Crystal; Symmetry; Case; Method; Remark; Result; experiment
SnCuO2; Pm; -; WC; -; DOS within ~0.4 eV of EF 0.387 states/eV per atom; -
orthorhombic SnGeSi4; C2221, no. 20; -; LDA; doubtful: it relaxed to a cell whose proportions differ from the given one's by over 8%; CBM effective mass 0.26 m_e; -
orthorhombic GaAlNP; Pmm2, no. 25; neutral gallium on the phosphorus site, 32-atom supercell, elemental reference states; MACE-MPA-0 (machine-learned potential); -; E_f 1.5 eV; -
cubic Ti4Co3IrSb4; P-43m, no. 215; -; r2SCAN; -; E_f -0.7 eV/atom; -
TiIrO4; Cmmm; (010) surface, 13.1 Å film; PBE; -; "mean NN distance 1.949 Å; extent of the slab's atomic coordinates along the surface normal 12.34 Å; shortest interatomic contact 1.818 Å"; -
rhombohedral AlGaN2; R-3m, no. 166; -; LDA; doubtful; reciprocal of the direction-averaged inverse hole effective mass 0.952 m_e; -
cubic YIn3N4; Pm-3m, no. 221; neutral indium on the yttrium site, 32-atom supercell, elemental reference states; r2SCAN; -; E_f 3.6 eV; -
WSSe; P-3m1; sheet, 3 layers; LDA; -; calculated direct band gap 1.714 eV; WSSe (alloy, P63/mmc): optical gap 1.77 eV (1 layer, micro-photoluminescence peak)
WMoS2Se2; Cm; sheet, 1 layer; PBE+D3(BJ); -; cleavage energy 0.6 J/m^2; -
trigonal SnGe3; P3m1, no. 156; antimony dopant on a germanium site (next to 1 Ge and 3 Sn), substitution level 1/27; PBE+D3(BJ); -; energy of substitution 0.5 eV; -
cubic V2MoRu(110); Fm-3m, no. 225; 8.5 Å thick film; r2SCAN; -; surface energy 3.0 J/m^2; -
cinnabar CdTe(10-10); P3121, no. 152; 5.2 Å thick film; PBEsol; -; calculated direct band gap 1.311 eV; bulk CdTe (zincblende, F-43m): band gap 1.43 eV (298 K)
YIn3; -; slab cut parallel to the (111) plane, about 11 Å thick, with lead in place of the outermost indium; PBE; doubtful; DOS within ~0.2 eV of EF 0.472 states/eV per atom; -
CdSnPSb; R3m; -; PBE+D3; doubtful: it includes the strain energy of another functional's geometry; E_f -0.1 eV/atom; -
orthorhombic WB4; Immm, no. 71; carbon dopant on a boron site, doped at 1 in 32, biaxially strained by +1.5% in the (001) plane; r2SCAN+SOC; -; DOS within ~0.4 eV of EF 0.109 states/eV per atom; -
orthorhombic NaBiS2; Fdd2, no. 43; -; HSE06@PBE; -; calculated Eg 1.2 eV; NaBiS2 (alloy, Fm-3m): band gap 1.4 eV (nanostructure, optical absorption)